DFT results

the Wannier-Mott model (on r2SCAN's masses and permittivity) predicts that Li4CdSb2 (R3m) has a Wannier exciton Bohr radius aX of 78.2 Å and an exciton binding energy in the hydrogenic Wannier model of 0.008 eV.
DFT-HSE06 gives CaSnF5 (P-1) a calculated band gap of 4.28 eV.
DFT-r2SCAN predicts that NaMgCoH6 (P3m1) has a shear modulus of elasticity of 9.1 GPa and a Young's modulus of 23.6 GPa.
r2SCAN+rVV10 predicts that Cs2HfSe3 (Cmcm) has an E_f of -1.62 eV/atom.
DFT-PBEsol gives YRu2P2 (I4/mmm) an E_f of -1.12 eV/atom.
r2SCAN+rVV10 gives Li2La2AsI5 (Cmmm) a theoretical density of 4.69 g/cm³, an energy above the convex hull of competing phases of 196 meV/atom and a cohesive energy Ec of 3.63 eV/atom.
DFT (LDA) predicts that lead iodide (PbI2) (P-3m1) has a volume of 39.1 Å³ per atom. Experiment gives it a volume of 41.79 Å³/atom (diffraction).
DFT-r2SCAN predicts that Li2Tl2SiO4 (P21) has a magnetic moment of 0.00 μB/atom.
DFT-r2SCAN gives NbNiSn (P63mc) a volume of 16.9 Å³ per atom.
DFT-r2SCAN gives Hf6OsAl2 (P-62m) a theoretical density of 12.13 g/cm³, a cohesive energy Ec of 6.31 eV/atom and a DOS at EF of 0.891 per eV per atom.
DFT-r2SCAN predicts that wurtz-stannite Li2CdSiS4 has a calculated lowest direct bandgap of 3.23 eV. Experiment gives it a band gap of 3.76 eV (orthorhombic).
DFT-r2SCAN gives CaZrN2 (R-3m) (remark: without LO-TO splitting) a highest Γ-point phonon frequency of 615 cm-1.
DFT-r2SCAN gives LiMgIrH6 (F-43m) a magnetic moment of 0.00 μB/atom.
DFT-r2SCAN predicts that sodium trifluorostannate (NaSnF3) (R3c) has a calculated lowest direct bandgap of 4.48 eV.
DFT-HSE06 gives Sr2ICl3 (Pn-3m) a calculated lowest direct bandgap of 5.59 eV.
Boltzmann equation in PET-MAD, on a structure that the potential relaxed and DFT didn't predicts that lutetium pyrogermanate (Lu2Ge2O7) (Fd-3m) (temperature: 300) has a MLIP-BTE fraction of phonon thermal conductivity arising from intermode tunneling at room temperature of 11 %, a four-phonon scattering rate normalized to the total rate for heat-carrying phonons at room temperature (BTE with MLP force constants) of 8 % and a phonon MFP at 50% of cumulative κL at room temperature from the Boltzmann transport equation with an MLIP of 46.4 nm.
r2SCAN, from the optical spectrum gives K2Au (Cmcm) a Drude plasma frequency of 2.08 eV.
r2SCAN+rVV10, from the optical spectrum predicts that NaCu2S2 (R-3m) has a Drude plasma frequency of 3.16 eV.
DFT-r2SCAN gives Li3Y2Co9O18 (C2/m) a volume of 9.8 Å³ per atom.
DFT-r2SCAN predicts that TlBa2VO6 (Fm-3m) has an electron density-of-states effective mass of 0.68 m_0, a minimum directional electron effective mass of 0.33 m_0, an effective electron mass mn* in the direction of largest mass of 0.33 m_0, an energy separation to the next conduction band at the CBM of 0.41 eV, a hole density-of-states effective mass of 12.57 m_0 and an effective hole mass mh* along the direction of smallest mass of 1.15 m_0.
r2SCAN+rVV10 gives BaMn2Sb2 (I4/mmm) an electron effective mass of 0.35 m_0.
DFT-r2SCAN gives VO2F (P21) a magnetic moment of 0.00 μB/atom.
DFT-HSE06 predicts that AgP6I (P-1) has a calculated lowest direct bandgap of 1.37 eV and a calculated energy gap including spin-orbit interaction of 1.35 eV.
DFT-r2SCAN gives K2LiGaF6 (Fm-3m) (remark: without LO-TO splitting) a highest Γ-point phonon frequency of 542 cm-1.